At the GGA-PBEsol level, SnHfF6 in Fm-3m shows a mean high-frequency relative permittivity of 2.363, a static refractive index n(0) averaged over directions of 1.537 and a birefringence Δn (n_e − n_o) of 0.000.
According to r²SCAN, Ir2PtNi in Pmmm has a formation energy of 0.09 eV per atom.
At the rVV10 level, VFe4 in I4/mmm (remark: doubtful) shows a magnetization M of 1.52 μB/atom.
At the r²SCAN level, Cd2HfO4 in C2/m shows an average volume per atom of 13.5 A^3/atom.
According to GGA-PBEsol, AuIn2 in R-3m has a formation energy of -0.06 eV per atom. Experiment gives AuIn2 (Fm-3m) a formation enthalpy of -18 kcal/mol, or -0.26 eV/atom (298.15 K).
According to DFT-LDA, InAl3Se4 in P63mc has an average volume per atom of 24.9 A^3/atom.
At the optPBE-vdW level, CrTe2 in Cmcm shows a largest on-site spin moment of 2.239 μ_B.
According to rVV10, AsSeCl in P3m1 has a C13 of 17.34 GPa, a C33 of 39.64 GPa, a C44 of 13.62 GPa and a Poisson's ratio from the Hill-averaged bulk and shear moduli of 0.264.
According to HSE, Ca2VO3 in Immm ([010] axis strained uniaxially by +0.8%) has an average volume per atom of 12.4 A^3/atom.
According to GGA-PBEsol, Ta6Cr2FeCo3 in Immm has an incompressibility of 236 GPa.
According to mBEEF, SrGaPO in P3m1 has a m_e* of 0.32 m_0.
At the r²SCAN+rVV10 level, C2F6O3 in P-1 shows an average volume per atom of 11.5 A^3/atom. As measured, C2F6O3 (P-1) has a volume of 12.73 Å³/atom (diffraction).